Simulation summary

Na4TlI3Br2 [C2/m] / r²SCAN+rVV10 / formation energy: -1.4 eV/atom
Li2SrCa2O4 [P63/mmc] / r²SCAN / atomic volume: 13 Å³/atom
KPbO2 [R-3m] / r²SCAN+rVV10 / atomic volume: 17 Å³/atom; vs lab value: KPbO2 (P-1): volume 17.58 Å³/atom (diffraction)
AcPd2 [I41/amd] / r²SCAN / formation energy: -0.8 eV/atom
MoKrI3 [P-6m2] / r²SCAN+rVV10 / maximum atomic magnetic moment μ_max: 2.07 μB / magnetization: 0.00 T
LiLa2FeO6 [R-3] / GGA-PBEsol / frontier d-band width W: 0.91 eV / magnitude of the largest tight-binding hopping matrix element of the frontier d bands: 0.081 eV / spread in frontier d-orbital energies εd: 0.00 eV
FeTa2S6 [P-3] / r²SCAN / ρ_calc: 6.86 g/cc / ΔE vs. competing phases: 203 meV atom⁻¹ / cohesive energy of the solid: 5.03 eV/atom
ThNBr [P4/nmm] / HSE06+D3 / formation energy: -2.2 eV/atom
Li2BeO2 [I-42d] / r²SCAN / atomic volume: 7 Å³/atom
HfFe4Co [F-43m] / r²SCAN / calculated bandgap: 0.0 eV
Ta2VRu3 [P2/m] / GGA-PBE / atomic volume: 15 Å³/atom
P2NBr7 [C2] / HSE / calculated bandgap: 2.4 eV
FeTiO(PO4) [C2/c] / r²SCAN+U / formation energy: -2.5 eV/atom
K2BiScTe4 [P2/c] / HSE / calculated bandgap: 2.4 eV
SrCa2BiN [P4/mmm] / r²SCAN / formation energy: -1.1 eV/atom
Rb4CO2(C2O4)2 [Amm2] / HSE / calculated direct gap Eg^dir: 4.84 eV
CeNi4B [P6/mmm], spin polarisation off / r²SCAN / shear modulus of elasticity: 77 GPa / elastic modulus (E): 202 GPa
Si2NH7 [P21] / r²SCAN+D4 / formation energy: -0.2 eV/atom
Fe4NiPd2Au [P4/mmm] / r²SCAN / formation energy: -0.1 eV/atom
Re6Co6As [R-3m] / r²SCAN / formation energy: 0.1 eV/atom
Tl2MnSe4 [I-42d] / r²SCAN / maximum atomic magnetic moment μ_max: 4.21 μB / magnetization: 0.00 T / lowest energy among non-FM spin configurations, referenced to FM: -35 meV per magnetic atom
Eu3Ga8 [Immm] / GGA-PBE / formation energy: -0.5 eV/atom
Li6LuSb3 [R-3m], gap: HSE06, wavelength: 589, thickness: 500 / r²SCAN+rVV10 with independent particles and HSE06's gap, at long wavelengths / n(0) (IPA): 3.34 / independent-particle birefringence Δn in the long-wavelength limit: 0.028
FeOF [Cm], transition: Curie / r²SCAN linear response, mean field / mean-field TC from linear-response exchange parameters: 1042 K